{"compound": "K2AgAuH6", "space_group": "I4/mmm", "method": "DFT-PBEsol", "remark": "doubtful", "static dielectric constant": 13.3}
{"compound": "TaNaLi2S4", "space_group": "No. 111", "system": "+3% biaxial strain in the (001) plane", "method": "DFT-r2SCAN", "static dielectric constant": 3.7}
{"compound": "BeCsBrCl2", "space_group": "No. 9", "method": "DFT-r2SCAN", "static dielectric constant": 5.2}
{"compound": "TlPF6 (thallous hexafluorophosphate)", "space_group": "No. 166", "method": "DFT-r2SCAN", "static dielectric constant": 8.4}
{"compound": "tetragonal silver gallium disulfide", "system": "-1.5% biaxial strain in the (001) plane", "method": "DFT-PBEsol", "remark": "doubtful", "static dielectric constant": 10.2, "measured": "unstrained AgGaS2 (I-42d): static permittivity = 8.41 (average over crystal directions)"}
{"compound": "Sn2OFBr", "space_group": "No. 67", "system": "+1.8% shear strain between [010] and [001]", "method": "DFT-PBEsol", "static dielectric constant": 53.8}
{"compound": "Zn3MgSe4", "space_group": "No. 115", "method": "DFT-PBEsol", "static dielectric constant": 9.5}
{"compound": "SrPbSO6", "space_group": "P312", "method": "DFT (LDA)", "static dielectric constant": 14.8}